Computed values

Compound & Space group & System & Method & Remark & Result & lab value \\
\hline
CuNi3 & Pmmm & - & DFT (PBEsol) & - & enthalpy of formation 0.04 eV/atom & - \\
Li3Ge & Fm-3m & on the lattice of Li3Pb & r²SCAN+D3(BJ) & - & density of states within about 0.2 eV of the Fermi energy 0.381 states/eV per atom; ⟨v_F⟩ 6.904 10⁵ m/s; VRH shear modulus G 15.91 GPa; VRH Young's modulus 35.37 GPa; c11 23.21 GPa; c12 11.16 GPa & - \\
B2NP & R3m & - & r2SCAN meta-GGA & - & enthalpy of formation -0.34 eV/atom & - \\
Co2Ni3Si10 & R-3m & +1.5% uniaxial strain along [0001] & DFT (PBEsol) & - & mean ε_trans -0.359 % & - \\
lanthanum arsenide & P6_3/mmc & from an initial WZ structure & PBE+D3 & - & atomic volume 35.6 Å³ per atom & LaAs (Fm-3m): volume 29.09 Å³/atom (diffraction) \\
Mo3WS8 & P-6m2 & - & GFN1-xTB (tight binding) & doubtful: it relaxed to a cell whose proportions differ from the given one's by over 8%; without LO-TO splitting & ω_max(Γ) 443 cm-1 & - \\
WHfC & P3m1 & - & DFT (PBEsol) & - & lattice parameter a 3.093 Å; c-axis lattice parameter 4.989 Å; mass density 15.04 g/cm3; average distance from each atom to its closest neighbor 2.171 Å & - \\
AlYBN3 & P3m1 & - & DFT (PBE) & - & atomic volume 11.4 Å³ per atom & - \\